1. ThSn2 (space group Cmcm), (001) surface: r²SCAN+rVV10 work function Φ 3.83 eV
2. monoclinic dysprosium(III) oxide (space group C2/m, #12): DFT-r2SCAN (remark: 4f moments left out) net magnetic moment μ 0.00 μ_B/atom
3. GeNaSbTe₃ (space group P3m1, #156): r²SCAN+rVV10 a-axis lattice thermal conductivity at 300 K (r2SCAN, phonon BTE) 1.10 W m⁻¹ K⁻¹, component of the lattice thermal conductivity tensor along b at 300 K (DFT-r2SCAN, BTE) 1.10 W m⁻¹ K⁻¹, c-axis lattice thermal conductivity at 300 K from the Boltzmann transport equation with r2SCAN 0.58 W m⁻¹ K⁻¹, Λ_50 at 300 K (phonon BTE, r2SCAN) 6.6 nm, lattice contribution to the thermal conductivity at 300 K (directional average, single isotope per element, r2SCAN + BTE) 0.93 W m⁻¹ K⁻¹, four-phonon (4ph) share of scattering among the phonons responsible for heat transport at 300 K from the Peierls–Boltzmann equation in r2SCAN 13.1 %
4. intermetallic Pr₄SnBi₂ (101) (space group I4̄2d, #122): r²SCAN+rVV10 surface energy σ 1.01 J m-2
5. niobium chromium germanide NbCrGe (space group P6̄2m, #189), (202̄1) facet, no spin: DFT-PBEsol surface energy σ 2.41 J m-2
6. intermetallic OsAl₃ (101̄1) (space group P6₃/mmc, #194): DFT-r2SCAN surface energy σ 1.86 J m-2
7. Be2SnSiAs4 (space group I-4): DFT-r2SCAN maximum directional lattice thermal conductivity at 300 K from the Boltzmann transport equation with r2SCAN 36.95 W m⁻¹ K⁻¹
8. CuPt-ordered GaAs₀.₅P₀.₅ (011̄5): r²SCAN+rVV10 (remark: may be polar) surface energy σ 1.20 J m-2
9. diarsenic trisulfide (space group Pnma, #62): strained cells' levels (r²SCAN, without spin-orbit coupling) electron deformation potential 2.7 eV
10. strontium bismuth manganese oxide SrBiMn₂O₆ (space group I4mm, #107): r²SCAN+rVV10 net magnetic moment μ 0.70 μ_B/atom
11. Ag₂S₂SeSn (space group Cmc2₁, #36): r²SCAN+rVV10 frequency of the lowest Γ-point optical mode 20 1/cm, highest Γ-point phonon frequency including LO–TO splitting 381 1/cm, inverse effective dielectric constant (1/ε_∞ − 1/ε_0) 0.0294
12. IrGe (space group Pnma): r²SCAN+rVV10 theoretical energy band gap 0.00 eV [measured: band gap = 0 eV (a metal, no gap)]
13. rock-salt praseodymium mononitride (space group Fm3̄m, #225): DFT-r2SCAN modulus of elasticity in shear 97 GPa, Young's modulus E 238 GPa
14. potassium telluride K₅Te₃ (space group I4/m, #87): r²SCAN+rVV10 modulus of elasticity in shear 11 GPa, Young's modulus E 28 GPa
15. magnesium indate (space group Pnma, #62): DFT-HSE06 theoretical minimum vertical gap between the valence and conduction bands 3.00 eV
16. intermetallic NbPd₂ (013) (space group Immm, #71): DFT-r2SCAN surface energy σ 2.13 J m-2
17. AlBF₂O₃Ra (space group P6̄2c, #190): DFT-r2SCAN mean atomic volume 12.8 Å³/atom
18. magnesium scandium oxide MgSc₂O₄ (space group Fd3̄m, #227): DFT-r2SCAN maximum directional lattice thermal conductivity at 300 K from the Boltzmann transport equation with r2SCAN 23.13 W m⁻¹ K⁻¹
19. sodium lanthanum oxide Na₃LaO₃ (space group Pm3̄m, #221): MPB, on r²SCAN with the gap of HSE06 short-wavelength limit of anomalous group-velocity dispersion in a waveguide 990 nm
20. CCr₂PrSi₂ (space group P4/mmm, #123): DFT-r2SCAN D_calc 5.89 g/cm^3, formation energy with respect to competing phases 33 meV per atom, DOS at E_F 0.42 per eV per atom
21. barium silver tin sulfide BaAg₂SnS₄ (space group I222, #23): DFT-HSE06 N_v*K* (electrons, HSE06) 1, m_e* (HSE06, lightest direction) 0.22 m0, effective mass m* of electrons along the axis of largest mass from the HSE06 hybrid functional 0.46 m0, smallest HSE06-calculated vertical energy difference between the electron band and the next band near the CB edge 1.58 eV, assured Fermi surface complexity factor for electrons from HSE06 1, assured DOS mass m_d* for electrons from HSE06 0.32 m0
22. holmium platinum boride HoPt₄B (space group P6/mmm, #191): DFT-r2SCAN electron-phonon resistivity at 300 K 30.8 uOhm cm
23. CdInSbSe (space group R3m, #160): r²SCAN+rVV10 maximum directional lattice thermal conductivity at 300 K from the Boltzmann transport equation with r2SCAN 6.01 W m⁻¹ K⁻¹
24. calcium bismuth oxide Ca₅Bi₃O (space group Fmmm, #69): DFT-HSE06 mean atomic volume 28.7 Å³/atom
25. Bi24Nb2O41 (space group P222): DFT-r2SCAN net magnetic moment μ 0.00 μ_B/atom
26. copper mercury manganese oxide CuHgMn₂O₆ (space group C2/m, #12): r²SCAN+U bulk modulus 50 GPa
27. scandium indium selenide ScInSe₃ (space group Cmc2₁, #36), (010) facet: r²SCAN+rVV10 surface energy σ 0.13 J m-2
28. sodium barium palladium oxide NaBa₃PdO₆ (space group R3̄c, #167): DFT-r2SCAN largest site-resolved magnetic moment 0.27 μ_B, μ_0M_s 0.07 T, absolute spin polarisation at the Fermi level 98 %, energetic preference for ferromagnetism over the lowest-lying alternative ordering 18 meV per magnetic atom
29. high-temperature barium metagermanate: DFT-r2SCAN D_calc 5.02 g/cm^3, formation energy with respect to competing phases 15 meV per atom, cohesive energy 5.37 eV per atom [measured: BaGeO3 (hexagonal): density = 4.73 g/cm³]
30. Ag2ZnSiS4 (space group Pc): HSE06, with r²SCAN's spin-orbit correction theoretical absorber energy bandgap (E_g) in the photodiode 2.95 eV
31. Ba3Ge2N2 (space group P21/m): r²SCAN+rVV10, for the best-conducting or the mean polarisation (remark: above a zero of ε1 at 1.06 eV that is too damped to count) lowest plasmon excitation energy (polarization-averaged or polarized along the best-conducting direction) 10.55 eV
32. Ni5(SeO3)4Br2 (space group P-1): r²SCAN+U modulus of elasticity in shear 30 GPa, Young's modulus E 78 GPa